## SrLa2Pd3S4 in I-42d
HSE06 with spin-orbit coupling results
theoretical energy band gap: 2.2 eV

## BiO2 in Pnna
HSE06 hybrid DFT results
theoretical energy band gap: 2.3 eV
experimental value: BiO2 (monoclinic, C2/c): optical gap = 2.0 eV (powder, UV-Vis diffuse reflectance)

## TaAg55Al8 in P4/mmm
r2SCAN meta-GGA results
theoretical energy band gap: 0.0 eV

## K2AgSb in Cmcm
DD-r²SCANH with spin-orbit coupling results
theoretical energy band gap: 2.1 eV

## GdPd15Se31Cl in P1
HSE06 hybrid DFT results
theoretical energy band gap: 0.7 eV

## Pb2Sb3O9Br in R-3
HSE06+D3 results
theoretical energy band gap: 3.3 eV

## GdCd5AlSn5Sb3As9 in P1
HSEsol results
theoretical energy band gap: 0.5 eV

## CaBeSi2S6 in P4/nbm
r²SCAN+rVV10 results
theoretical energy band gap: 3.0 eV

## Cs4BaSrTh2O8 in C2/m
HSE06 hybrid DFT results
theoretical energy band gap: 3.6 eV

## NaCa6GdF16 in P-6m2
PBE0 results
theoretical energy band gap: 8.9 eV

## Sr16UTa6TcO24N8 in P2
HSE06 hybrid DFT results
theoretical energy band gap: 2.2 eV

## CaMgGe3 in Pm-3n
r2SCAN meta-GGA results
theoretical energy band gap: 0.0 eV

## ZnBeSe2 in Pmn2_1
HSEsol results
theoretical energy band gap: 3.3 eV

## Sr2IrTaO6 in P63/mmc
HSE06 hybrid DFT results
theoretical energy band gap: 3.0 eV

## Ca3P2 in Ia-3
r2SCAN meta-GGA results
theoretical energy band gap: 2.2 eV

## K3Na3(BO3)2 in R-3c
r²SCAN0 results
theoretical energy band gap: 4.9 eV

## Ge3P2Se3 in R3m
HSE06 hybrid DFT results
theoretical energy band gap: 0.8 eV

## TiV4O12 in R-3
r²SCAN+U results
theoretical energy band gap: 2.1 eV

## Rb2ScCuP2 in P-4m2
r²SCAN+rVV10 results
theoretical energy band gap: 1.4 eV

## CaCo2Pt10Sn3 in P4/mmm
r2SCAN meta-GGA results
theoretical energy band gap: 0.0 eV

## Ba2MgH6 in P-3m1
r²SCAN+rVV10 results
theoretical energy band gap: 3.4 eV

## CrRuB8 in P21212
r2SCAN meta-GGA results
theoretical energy band gap: 0.0 eV

## FeGe in P6_3/mmc
r2SCAN meta-GGA results
theoretical energy band gap: 0.0 eV
experimental value: FeGe (hexagonal kagome (CoSn type), P6/mmm): band gap = 0 eV (metallic, no gap)

## Mo2N3 in P63/mcm
r2SCAN meta-GGA results
theoretical energy band gap: 0.0 eV